Computed values

r2SCAN meta-GGA gives Ga₂Sc₂AlN₅ (R3m, no. 160) (at 12 GPa) a ΔV/V_0 of -4.579 %.
DFT-LDA predicts that rhombohedral boron nitride (at 2 GPa) has a theoretical smallest direct gap of 4.621 eV. Experiment gives BN (hexagonal (h-BN), P63/mmc) a smallest direct gap of 6.4 eV (film, 300 K, photocurrent spectroscopy).
r2SCAN meta-GGA predicts that MgCu2SnTe4 (P-42m) has a ΔE_f of -0.38 eV per atom.
mBEEF gives ScGaAl₂N₄ (Pm, no. 6) (at 8 GPa) a theoretical E_g of 3.76 eV.
PET-OMat-S (machine-learned potential) predicts that CsZnCuSe₂ (Cmme, no. 67) has a volume per atom of 28.7 Å3/atom.
r2SCANh gives TiZr₃O₈ (I-42m, no. 121) a theoretical E_g of 4.80 eV.
r2SCAN meta-GGA gives MgY2Cu (P4/mmm) a theoretical E_g of 0.00 eV.
r2SCAN-L predicts that Sn₃Se₄Te₂ (P-3m1, no. 164) (+1.6% uniaxial strain along [11-20]) has a theoretical E_g of 0.00 eV.
r2SCAN+rVV10 predicts that PbHgS₂ (Pmc2₁, no. 26) (on the lattice of CdHgS2) has a theoretical E_g of 0.82 eV.
DFT (PBEsol) gives two-layer pseudowollastonite (CaSiO3) (C2/c) (+1.2% uniaxial strain along [001]) an E(ε) − E(0) of 0.672 meV atom⁻¹ and a σ (uniaxial, tension positive) of 1.380 GPa.
GFN1-xTB (tight binding) predicts that 3R-niobium disulfide (+1% biaxial strain in the (0001) plane, other dimensions held) (remark: doubtful: it relaxed to a cell whose proportions differ from the given one's by over 8%) has a density of states N(E) averaged over approximately E_F ± 0.2 eV of 1.464 states/eV per atom, an average band velocity magnitude at E_F of 1.109 10⁵ m/s, an E(ε) − E(0) of 1.931 meV atom⁻¹ and a ⟨σ_∥⟩ (tension positive) of 1.397 GPa.
HSE06 hybrid DFT gives CaCdBr2 (R-3m) a theoretical E_g of 2.20 eV.
r2SCAN meta-GGA gives AcRhH₆ (R-3m, no. 166) (-2% biaxial strain in the (0001) plane) a wavenumber of the lowest-lying optical phonon at the Brillouin zone centre (negative if imaginary) of 90.50 cm⁻¹.
HSE06 hybrid DFT gives rock-salt ZrN (Fm-3m) (-2.4% biaxial strain in the (111) plane) a volume per atom of 11.5 Å3/atom. Measurements on unstrained ZrN (Fm-3m) find a volume of 11.99 Å³/atom (diffraction).
r2SCAN meta-GGA gives Pd₂Au₂Zn (I4/mmm, no. 139) (remark: without LO-TO splitting) a highest Γ-point phonon frequency of 215 cm⁻¹.
PBEsol+D3(BJ) gives BaAgN2 (P4/mmm) a volume per atom of 16.1 Å3/atom.
HSE06 hybrid DFT gives Cs₂NiF₅ (P4/mmm, no. 123) a highest Gamma-point phonon wavenumber of the calculated cell of 586.8 cm⁻¹ and a maximum local spin moment of 0.881 μ_B.
HSE06 hybrid DFT predicts that Li₂ZnSiTe₄ (I-42m, no. 121) has a volume per atom of 28.9 Å3/atom.
mBEEF predicts that ZrTiTe₄ (C2/m, no. 12) (-1.2% uniaxial strain along [100]) has a density of states N(E) averaged over approximately E_F ± 0.2 eV of 0.325 states/eV per atom.
r2SCAN meta-GGA predicts that Pd₇Co (Fm-3m, no. 225) has a wavenumber of the lowest-lying optical phonon at the Brillouin zone centre (negative if imaginary) of 79.12 cm⁻¹.
GW (G0W0 from HSE06) gives NaLi₂Nb₃O₆ (Cm, no. 8) a theoretical E_g of 2.65 eV.
DFT-LDA predicts that MgScZnNi (F-43m, no. 216) has a density of states N(E) averaged over approximately E_F ± 0.2 eV of 0.656 states/eV per atom and an average band velocity magnitude at E_F of 5.042 10⁵ m/s.
HSE06 hybrid DFT gives Ta3V2N5 (P-6m2) (remark: doubtful: it includes the strain energy of another functional's geometry) a ΔE_f of -1.23 eV per atom.
SevenNet-0 (machine-learned potential) gives Cu2InGaSe2S2 (Fmm2) (-0.75% uniaxial strain along [010]) a wavenumber of the lowest-lying optical phonon at the Brillouin zone centre (negative if imaginary) of 56.94 cm⁻¹.